Q: What does DFT (PBEsol) give for a neutral S vacancy (V_S) (site 1 of 2) in a sheet of Ga₄TeSeS₂ (supercell size: 32 atoms) (remark: doubtful)?
A: The ionization energy is 5.58 eV.

Q: What does revPBE give for the (010) surface of Y3AlO6 (space group Cm) (5.2 Å film)?
A: The ionization energy is 4.37 eV.

Q: What does DFT (PBE) give for a (001)-oriented surface of HfWO₄ (space group No. 14) (10.2 Å thick layer)?
A: The ionization energy is 3.74 eV.

Q: What does rev-vdW-DF2 give for an ultrathin sheet of aluminium monoselenide (space group No. 12) (1-layer)?
A: The ionization energy is 5.35 eV.

Q: What does DFT-LDA give for an ultrathin sheet of tungsten(IV) selenide?
A: The ionization energy is 5.36 eV.

Task: estimate the DFT-LDA result for the (0001) surface of hexagonal Na3P (space group P63/mmc) (4.4 Å film).
Answer: ionization energy 2.32 eV

In experiments on SnSe (orthorhombic (GeS-type, Pnma)), the ionisation energy is 4.92 eV ((100) face, XPS secondary cut-off).
Q: What does DFT-LDA give for an ultrathin sheet of alpha-stannous selenide (space group No. 62) (N = 4 layers)?
A: The ionization energy is 4.56 eV.

Q: What does DFT (r2SCAN) give for a slab cut parallel to the (0001) plane of aluminum(III) oxide (≈9-Å-thick layer)?
A: The ionization energy is 7.02 eV.

Q: What does PBE0@PBE give for a (11-20)-oriented surface of CdZnSe₂ (space group No. 156) (8.4 Å thick layer)?
A: The ionization energy is 6.86 eV.

Task: estimate the vdW-DF-C09 result for the (11-20) surface of CdSnP2 (space group R3m) (4.2 Å film).
Answer: ionization energy 5.44 eV

Task: estimate the r2SCAN+D3(BJ) result for an ultrathin sheet of monoclinic indium(II) selenide (space group No. 12) (N = 2 layers).
Answer: ionization energy 5.65 eV

Task: estimate the DFT (PBE) result for a (010)-oriented surface of CaMgF₄ (space group No. 65) (14.3 Å thick layer).
Answer: ionization energy 8.26 eV

Task: estimate the DFT (PBEsol) result for a (100)-oriented surface of hafnium titanate (space group No. 31) (5.8 Å thick layer).
Answer: ionization energy 7.60 eV

Q: What does PBE+D3 give for a (11-20)-oriented surface of CuPt-ordered InAlP₂ (space group No. 160) (6.1 Å thick layer)?
A: The ionization energy is 5.32 eV.

Q: What does optB88-vdW give for a (001)-oriented surface of scheelite-type sodium rhenate(VII) (11.5 Å thick layer)?
A: The ionization energy is 8.35 eV.

Task: estimate the DFT-LDA result for a (100)-oriented surface of InGaAl₂N₄ (space group No. 82) (11.5 Å thick layer).
Answer: ionization energy 4.94 eV

Q: What does DFT (PBEsol) give for a (10-10)-oriented surface of Zn₂SSe (space group No. 186) (6.7 Å thick layer)?
A: The ionization energy is 5.59 eV.

Task: estimate the DFT-LDA result for a (100)-oriented surface of Si₃C₂Ge (space group No. 5) (10.2 Å thick layer).
Answer: ionization energy 5.05 eV

Task: estimate the PBEsol+D3(BJ) result for a (11-20)-oriented surface of Cd₂AsBr (space group No. 156) (4.4 Å thick layer).
Answer: ionization energy 5.59 eV

Q: What does DFT (PBEsol) give for an ultrathin sheet of ZrSn₃Se₈?
A: The ionization energy is 5.96 eV.

Experimentally, SiO2 (amorphous) has an ionisation energy of 9.4 eV.
Task: estimate the DFT (PBE) result for a (0001)-oriented surface of low quartz (silicon(IV) oxide) (9.1 Å thick layer).
Answer: ionization energy 8.33 eV

Task: estimate the HSE06@PBE result for a (010)-oriented surface of Mg₂CdO₃ (space group No. 71) (4.4 Å thick layer).
Answer: ionization energy 6.23 eV

Q: What does DFT-LDA give for an ultrathin sheet of PbSn₃O₄ (space group No. 99) (1-layer) (remark: doubtful)?
A: The ionization energy is 4.68 eV.

Task: estimate the PBE+D3 result for a (111)-oriented surface of diamond-cubic germanium (space group No. 227) (19.7 Å layer with hydrogen surface passivation).
Answer: ionization energy 4.35 eV